First-principles data

| crystal | space group | functional | remark | formation energy per atom [eV/atom] | observed |
|---|---|---|---|---|---|
| Li2HgSe | Fm-3m | DFT-PBEsol | - | -0.7 | - |
| AlAuOSe | Cmme | DFT (r2SCAN) | - | -1.0 | - |
| ScZrRuZn | F-43m | AM05 | - | -0.4 | - |
| CaInN | P4/nmm | hybrid DFT (HSE06) | doubtful: it includes the strain energy of another functional's geometry | -0.5 | - |
| tetradymite-type Te2Bi2Se | R-3m | rev-vdW-DF2 | - | -0.3 | formation enthalpy = -102 kJ/mol (at 298 K, by electromotive force measurements) |
| SrNi2Sb2 | P-3m1 | MS-B86bl | - | -0.4 | - |
| MoAu5 | Cmmm | r2SCAN+rVV10 | not the ground state | 0.2 | - |
| Ba3GaO | Pm-3m | DFT-PBEsol | - | -1.2 | - |
| LaScS3 | Cmcm | DFT-PBEsol | - | -2.1 | - |
| FeGa | Cmcm | PET-OMat-S (machine-learned potential) | not the ground state | 0.0 | - |
| AgPO3 (silver(I) metaphosphate) | C2/m | hybrid DFT (HSE06) | - | -1.4 | - |
| BaBi2O6 | P-31m | DFT-PBEsol | - | -1.5 | - |
| ScGa4AlN6 | P3m1 | PET-OMAD-S (machine-learned potential) | - | -0.9 | - |
| MgIn2Se4 (magnesium indium selenide) | P-42m | PET-MAD-S 1.6 (machine-learned potential) | - | -0.9 | - |
| BaScGa | P4/nmm | DFT-PBEsol | - | -0.4 | - |
| W2SiP | P4mm | hybrid DFT (HSE06) | - | -0.3 | - |